Calculated properties

fcc Ti, biaxially strained by -3% in the (110) plane
functional: GFN1-xTB (tight binding)
V/N: 17.8 Å³ per atom
experimental value: unstrained Ti (P63/mmc): volume = 17.66 Å³/atom (diffraction)

TaWMo2Se8 (space group Pmm2), +0.75% biaxial strain in the (010) plane
functional: r²SCAN+D3(BJ)
V/N: 21.1 Å³ per atom

SiO2 (space group I41/amd)
functional: DFT-PBEsol
V/N: 8.7 Å³ per atom
experimental value: SiO2 (P3121): volume = 12.62 Å³/atom (diffraction)

As₂Te₂S (space group R3m)
functional: PBE+D3(BJ)
V/N: 24.1 Å³ per atom

V₃MoO₈ (space group C2/m), biaxially strained by -1.5% in the (001) plane
functional: DFT-r2SCAN
V/N: 10.1 Å³ per atom

TaCrO₄ (space group Cmmm), biaxially strained by -3% in the (001) plane
functional: MACE-MPA-0 (machine-learned potential)
V/N: 10.8 Å³ per atom

HfO₂ (space group P4₂/nmc)
functional: MACE-MPA-0+D3(BJ) (machine-learned potential)
V/N: 11.0 Å³ per atom
experimental value: HfO2 (P21/c): volume = 11.53 Å³/atom (diffraction)

baddeleyite-type TiO₂, biaxially strained by +0.8% in the (001) plane
functional: DFT-PBE
V/N: 10.1 Å³ per atom
experimental value: unstrained TiO2 (P21/c): volume = 8.68 Å³/atom (diffraction)

MoPAs (space group Cmc2₁), uniaxial strain ε = +2.4% along [100]
functional: DFT-r2SCAN
V/N: 16.0 Å³ per atom

LaBrCl2 (space group Pm), -1.5% uniaxial strain along [100]
functional: DFT-PBE
V/N: 28.8 Å³ per atom

rock-salt SnSb (space group Fm-3m), +1.6% biaxial strain in the (001) plane
functional: PBE+D3(BJ)
V/N: 29.7 Å³ per atom
experimental value: unstrained SnSb (Fm-3m): volume = 28.79 Å³/atom (diffraction)

AlGa₂In₃P₆ (space group Cm)
functional: r²SCAN+D3(BJ)
V/N: 22.6 Å³ per atom